Computed values

Calculations on a nanosheet of NbReS4 (ε_biax = +4.8% in plane) with GGA-PBEsol yield an electron affinity χ of 5.07 eV.

As measured, CoPt (P4/mmm) has a volume of 13.34 Å³/atom (diffraction). Calculations on L10 CoPt (P4/mmm) with MACE-MPA-0 (machine-learned potential) yield a V/N of 13.5 A^3/atom.

With mBJ, we obtain for ordered Mg0.25Zn0.75S0.75Se0.25 (R3m) (uniaxial strain ε = +1% along [1-100]) a computed Eg of 3.13 eV.

With r²SCAN, we obtain for Fe5Co3Ni2 (Cmmm) a heat of formation of -0.12 eV/atom.

Calculations on FePtNi6 (P4/mmm) (shear strain of +3.38% between the [100] and [001] directions) with EAM (force field) yield a strain energy of 4.649 meV/atom and a τ of 3.938 GPa.

With GGA-PBEsol, we obtain for InGaAl4N6 (Cm) (-1.5% uniaxial strain along [010]) a longest N–X distance (X = first-shell neighbor) of 2.109 angstrom and a mean ε_trans of 0.381 %.

Calculations on Ca3PbS (Pm-3m) (at 1 GPa) with GGA-PBEsol (remark: doubtful: differences from other cells or methods may come from unequal k-meshes, smearings or other settings) yield an incompressibility of 44 GPa.

Calculations on NiMn2SnO6 (R3) (-1.5% biaxial strain in the (0001) plane) with GGA-PBE yield a V/N of 10.7 A^3/atom.